Calculations on In$_2$Ga$_2$P$_3$Sb (Amm2) (in the unit cell of In$_2$Ga$_2$As$_3$Sb) with PBE yield a mean NN distance of 2.569 Å and a mean P-site bond distance (CN = 4) of 2.604 Å.
With PBEsol, we obtain for a freestanding sheet of InSbSe$_3$ (remark: without LO-TO splitting) a maximum zone-center phonon frequency (no LO-TO splitting) of 207 1/cm.
Calculations on thallium lead iodide (Pm$\bar{3}$m) with MS2 yield a directionally averaged hole effective mass (harmonic mean) of 0.108 m_e, a G$_{VRH}$ of 6.35 GPa, a Young's modulus (Voigt–Reuss–Hill average) of 17.01 GPa, an elastic stiffness constant C$_{11}$ of 44.65 GPa and an elastic stiffness constant C$_{12}$ of 4.00 GPa.
Calculations on cubic potassium hexabromorhenate (Fm$\bar{3}$m) with r2SCAN (remark: not the ground state; doubtful: it includes the strain energy of another functional's geometry) yield a formation enthalpy of -1.3 eV per atom. Experiment gives K2ReBr6 (Fm-3m) a formation enthalpy of -1036 kJ/mol (solution thermochemistry).
With vdW-DF-cx, we obtain for SrMgGe (F$\bar{4}$3m) (in the unit cell of CaMgGe) a directionally averaged hole effective mass (harmonic mean) of 0.482 m_e, a G$_{VRH}$ of 23.42 GPa, a Young's modulus (Voigt–Reuss–Hill average) of 61.59 GPa, an elastic stiffness constant C$_{11}$ of 110.0 GPa and an elastic stiffness constant C$_{12}$ of 28.11 GPa.
Calculations on α-Fe2O3 (R-3c) (spins alternating (10-10) planes) with r2SCAN yield an average volume per atom of 10 A^3/atom. When Fe2O3 (R-3c) is measured, the volume is 10.06 Å³/atom (diffraction).
Calculations on Ta$_2$NbN$_3$ (P3) (uniaxial strain ∥ [11$\bar{2}$0]: -2.4%, transverse dimensions constant) with RPBE (remark: doubtful: the average over energy may be far from the value at the Fermi level itself, and can even change the other way) yield an average DOS within approximately ±0.4 eV of the Fermi level of 0.121 states/eV per atom.
Calculations on InGa$_5$N$_6$ (R3) with PBE yield a calculated direct band gap of 1.204 eV.
With PBE, we obtain for a freestanding sheet of WMoO$_6$ (in-plane ε$_{xx}$ = ε$_{yy}$ = +4.5%) a strain energy of 31.31 meV atom⁻¹ and a mean normal membrane stress (tension positive) of 5.440 N/m.
With PBE+D3(BJ), we obtain for zinc-blende ZnTe (+1.5% [110] uniaxial strain) a calculated direct band gap of 1.244 eV. Experiment gives unstrained ZnTe (F-43m) a band gap of 2.26 eV (bulk).
With r2SCAN, we obtain for Au2ZnSnSe4 (Aem2) (remark: doubtful: it includes the strain energy of another functional's geometry) an energy difference ΔE with respect to the I$\bar{4}$ ordered configuration of 50.88 meV atom⁻¹.
With PBEsol, we obtain for chalcopyrite CuInSe2 (I-42d) (+1.6% uniaxial strain along [110]) an average volume per atom of 24 A^3/atom. Measurements on unstrained CuInSe2 (I-42d) find a volume of 24.26 Å³/atom (diffraction).